1. Ir1 Mo1 Si1 (space group F-43m): r2SCAN meta-GGA V/N 17 A^3/atom
2. C2 Ca1 K2 O6 (space group R-3m), biaxial ε∥ = -1.5%, (0001) plane: PBE+D3 energy difference ΔE with respect to the unstrained lattice 2.813 meV atom⁻¹, mean in-plane stress (negative in compression) -1.870 GPa
3. Ag3Zn3CdSn (space group Pmm2): DFT (PBEsol) V/N 18 A^3/atom
4. Li1 Na2 O4 Sb1 (space group P-6m2): DFT (PBEsol) (remark: without LO-TO splitting) highest phonon wavenumber at q = 0 (without LO–TO splitting) 792 cm⁻¹
5. Hf4 S5 Se3 (space group Cm), ordering with Cm symmetry, 50% of pairs unlike: PBE+D3(BJ) E_form -1.6 eV per atom
6. Tl2ZnZrS4 (space group C2/m): DFT (PBE) calculated bandgap energy 1.0 eV
7. Cu1 Si1 Zn1 (space group P-62m): SevenNet-0 (machine-learned potential) G_VRH 7.67 GPa, E_VRH 22.51 GPa, elastic tensor component C11 131.4 GPa, elastic tensor component C12 113.1 GPa, elastic tensor component C13 97.76 GPa, elastic tensor component C33 138.7 GPa
8. Mo4 Ta1 (space group R-3m): LAK density of states N(E) averaged over approximately EF ± 0.2 eV 0.752 states/eV per atom
9. Cu1 Lu1 O2 (space group R-3m), at a pressure of 1.5 GPa: mBJ (remark: doubtful) mh* (harmonic average over directions) 3.256 m_e
10. Ga1 Mn3 (space group Pm-3n): revPBE density of states N(E) averaged over approximately EF ± 0.2 eV 1.511 states/eV per atom, degree of spin polarisation around EF 40.75 %, max. atomic spin moment ms 0.855 Bohr magnetons; vs experimental value: Ga1 Mn3 (I4/mmm): ordered moment = 2 μB (powder, for Mn, neutron diffraction)
11. TcN (technetium mononitride) (space group P6_3/mmc), biaxial ε∥ = -1.2%, (0001) plane: DFT (PBE) calculated bandgap energy 0.0 eV
12. Ag1 La1 O4 Ti1 (space group I4mm): SevenNet-l3i5 (machine-learned potential) G_VRH 36.25 GPa, E_VRH 99.66 GPa, elastic tensor component C11 218.2 GPa, elastic tensor component C12 72.31 GPa, elastic tensor component C13 115.7 GPa, elastic tensor component C33 152.0 GPa
13. Ge5 Si3 (space group P-43m), biaxial ε∥ = -0.5%, (001) plane: GFN1-xTB (tight binding) lowest optical phonon frequency at Γ (imaginary shown as negative) 68.44 cm⁻¹
14. La1 Lu1 O6 Sc2 (space group R3), at the lattice parameters of LaSc2BiO6: DFT (PBEsol) nearest-neighbor distance averaged over all atoms 2.133 Å, average of the 6 shortest interatomic distances from the Lu site 2.272 Å
15. Ba2 O6 Ti1 Zr1 (space group P4/mmm): r²SCANh calculated bandgap energy 3.0 eV; vs experimental value: Ba2 O6 Ti1 Zr1 (alloy, Pm-3m): band gap = 3.3 eV (diffuse reflectance)
16. Ge1 Pt2 Si1 (space group P2_1): MACE-MPA-0 (machine-learned potential) (remark: doubtful; without LO-TO splitting) highest phonon wavenumber at q = 0 (without LO–TO splitting) 317 cm⁻¹